With DFT-HSE06, we obtain for Mo1 Pt2 Sn1 Te8 [P2/m, #10] a calculated band gap of 0.00 eV.
Experiment gives BaSi2 (Pnma) a smallest direct gap of 1.39 eV (film, 500 nm, 295 K, direct absorption edge from photocurrent spectrum). With GW (G0W0@r²SCAN), we obtain for orthorhombic BaSi2 [Pnma, #62] a calculated smallest direct gap of 1.545 eV.
Calculations on Se2 Te4 Ti2 Zr1 [P3m1, #156] (+1.6% biaxial strain in the (0001) plane) with DFT-PBEsol yield a calculated band gap of 0.00 eV.
Calculations on Au4 In1 Y1 [Cmmm, #65] with DFT-PBEsol yield a formation energy of -0.43 eV per atom.
Calculations on Ag2 Bi1 Pd3 [Cmmm, #65] (on the lattice of Pd3Ag2Sn) with DFT-HSE06 yield a density of states within about 0.2 eV of the Fermi level of 0.364 states/eV per atom.
In the lab, unstrained Bi2Se3 (Pnma) shows a volume of 28.11 Å³/atom (diffraction). Calculations on orthorhombic Bi2Se3 [Pnma, #62] (+1.5% uniaxial strain along [010]) with DFT-r2SCAN yield a volume of 29.8 Å³ per atom.
Calculations on ordered GeSe0.5Te0.5 [R3m, #160] (R3m order with 55% unlike pairs) with r²SCAN+rVV10 yield a volume of 27.0 Å³ per atom.
Calculations on Hf4Ir3RhPt4Zn4 [P-43m] with DFT-r2SCAN yield a volume of 15.8 Å³ per atom.
With AM05, we obtain for Co3 Fe3 Pt2 [R-3m, #166] a magnetic moment of 1.84 μB per atom.
Calculations on Ni1 Pd2 Ru1 Si4 [Pm, #6] with SevenNet-l3i5 (machine-learned potential) yield a lowest optical phonon at the zone centre (negative if imaginary) of 78.18 cm⁻¹.
Calculations on Pb5 Pt2 [R-3m, #166] with DFT-HSE06 yield a bulk modulus of 67 GPa.
With WC, we obtain for Al1 Pd8 [I4/mmm, #139] (remark: doubtful) a density of states within about 0.2 eV of the Fermi level of 1.065 states/eV per atom.
With HSE06+D3(BJ), we obtain for C20H16Br4FeS8Se8 [P-1, #2] (-2.4% biaxial strain in the (010) plane) a magnetic moment of 0.09 μB per atom.
With DFT-PBEsol, we obtain for Sc1 Se4 Tl2 Y1 [P1, #1] (remark: doubtful) an electron effective mass of 0.80 electron masses.
Calculations on Mg2HgSe2Te [Cm] with DFT-PBEsol yield a formation energy of -0.76 eV per atom.
With DFT-HSE06, we obtain for Mo4IrRhNi2 [P4/mmm] a volume of 13.6 Å³ per atom.
With DFT-PBEsol, we obtain for Bi3 Ga4 Sb1 [R3m, #160] (+3.38% shear strain between [1-100] and [0001]) a calculated band gap of 0.00 eV.
Calculations on C1 S2 [Cmce, #64] (at 1.5 GPa) with HSE06+D3 yield an electron effective mass of 0.84 electron masses.
With DFT-r2SCAN, we obtain for Mg1 O3 Zn2 [I-4m2, #119] (+2% biaxial strain in the (110) plane) a volume of 11.9 Å³ per atom.
With DFT-r2SCAN, we obtain for Cr3Al [Pm-3n] a bulk modulus of 229 GPa.
With DFT-PBEsol, we obtain for Mg2 Pb2 Se5 Zn1 [Imm2, #44] (remark: doubtful) a mean electronic relative permittivity of 7.126 and a long-wavelength refractive index (mean over directions) of 2.669.
Calculations on Li2Ga2SiS6 [Cc] with MACE-MPA-0+D3(BJ) (machine-learned potential) yield a shear modulus (Hill average) of 20.73 GPa, a Young's modulus (Hill average) of 52.76 GPa, a Poisson's ratio (Hill average) of 0.272, a longitudinal speed of sound in a polycrystal of 4.846 km/s, a transverse speed of sound in a polycrystal of 2.711 km/s and an elastic Debye temperature of 331.0 K.
Calculations on Pt4Ge [P-1] with optPBE-vdW yield a density of states within about 0.2 eV of the Fermi level of 0.635 states/eV per atom.
Calculations on O1 Pr1 Se2 V1 [C2/m, #12] with DFT-HSE06 yield a magnetic moment of 0.80 μB per atom.